Simulation summary

RPBE predicts that PtTiSi(210) surface (space group Pnma) has an oxygen adsorption energy calculated with the RPBE functional of -1.628 eV.
r2SCAN predicts that SnCaO<sub>3</sub>(121) surface (space group Pnma) has a surface energy σ of 1.45 J/m2.
r2SCAN+D4 predicts that Ta (space group Im-3m) has a heat of formation of 0.00 eV/atom.
r2SCAN gives Ho2Be2SiO7 (space group P-421m) (remark: 4f moments left out) a net magnetization of 0.00 μ_B/atom.
r2SCAN gives the (012) surface of SmNbN2 (space group Pnma) a work function φ of 2.57 eV.
r2SCAN predicts that MgCu<sub>2</sub>O<sub>4</sub>(211) surface (space group I4<sub>1</sub>/a) has a work function φ of 6.12 eV.
r2SCAN predicts that V<sub>4</sub>Ba<sub>3</sub>O<sub>13</sub>(11-1) surface (space group C2/c) has a semilocal IP of 6.75 eV and a semilocal electron affinity χ = E<sub>vac</sub> − E<sub>C</sub> of 3.37 eV.
r2SCAN predicts that V<sub>16</sub>Ni<sub>4</sub>Cu<sub>3</sub>PbO<sub>48</sub> (space group C2) has a cell volume per atom of 13.3 Å^3/atom.
r2SCAN gives PtNi<sub>3</sub>Ce<sub>4</sub> (space group Pmm2) a cell volume per atom of 21.7 Å^3/atom.
vdW-DF-cx predicts that 1T-VTe<sub>2</sub> has a net magnetization of 0.00 μ_B/atom.
r2SCAN+rVV10 gives LiZrSb (space group P4/nmm) a mass per unit volume of 6.06 g/cm³, an energy above the convex hull of competing phases of 44 meV per atom, a cohesive energy E<sub>c</sub> of 4.22 eV/atom and an electronic density of states at the Fermi level N(E<sub>F</sub>) of 0.41 per eV per atom.
r2SCAN+rVV10 predicts that Hg(SH)Cl (space group P63mc) has a mass per unit volume of 5.50 g/cm³, an energy above the convex hull of competing phases of 95 meV per atom and a cohesive energy E<sub>c</sub> of 2.25 eV/atom.
r2SCAN gives Li<sub>2</sub>GeO<sub>3</sub> (space group Cmc2<sub>1</sub>) a heat of formation of -2.12 eV/atom.
an estimate of Ce³⁺'s light (PBEsol ΔSCF and a learned potential's force constants) predicts that GdNa<sub>3</sub>I<sub>6</sub> (space group C2) has a predicted Stokes shift ΔS of the Ce³⁺ activator of 0.13 eV and an estimated FWHM of each of the two Ce³⁺ emission bands at room temperature of 139 meV.
r2SCAN+rVV10, against HSE06's band edges predicts that a F<sub>i</sub> center in AuO (space group C2/m) has a donor ionisation energy (E<sub>C</sub> − E<sub>D</sub>) of 0.16 eV, an acceptor transition level relative to the valence band maximum of 0.67 eV and a deepest defect level measured from the nearest band edge of 0.16 eV.
r2SCAN predicts that AlIr<sub>3</sub>Pr<sub>2</sub>(11-26) surface (space group R-3m) has a work function φ of 3.38 eV.
a hydrogen-like model (on r2SCAN's band mass) gives In on Ti's site in MgTiN2 (space group R-3m) (remark: a hydrogen-like estimate) an acceptor transition level relative to the valence band maximum of 0.00 eV and a deepest defect level measured from the nearest band edge of 0.00 eV.
r2SCAN gives OsCr<sub>7</sub>N<sub>16</sub> (space group Pm) a B<sub>0</sub> of 250 GPa.
HSE06 predicts that ordered CdSe<sub>0.25</sub>S<sub>0.75</sub> (space group P-43m) has a calculated band gap of 1.94 eV.
HSE06 predicts that AlInTe<sub>3</sub> (space group Cc) has a calculated minimum direct band gap of 1.81 eV and a calculated E<sub>gap</sub> with SO coupling of 1.42 eV.
r2SCAN gives ZnGd<sub>2</sub>BaO<sub>5</sub> (space group Pnma) a calculated band gap of 3.48 eV.
HSE06 gives ordered GeSe<sub>0.25</sub>S<sub>0.75</sub> (space group P-1) a calculated minimum direct band gap of 1.63 eV and a calculated E<sub>gap</sub> with SO coupling of 1.63 eV.
r2SCAN+rVV10 gives Sb<sub>4</sub>Se<sub>3</sub>(0001) surface (space group R-3m) a surface energy σ of 0.19 J/m2.
r2SCAN+rVV10 predicts that a Va<sub>In</sub> (q = 0) center in In<sub>2</sub>AgAsSe<sub>2</sub> (space group I-4m2) has a ΔM<sub>tot</sub> per vacancy of 0.00 μ_B.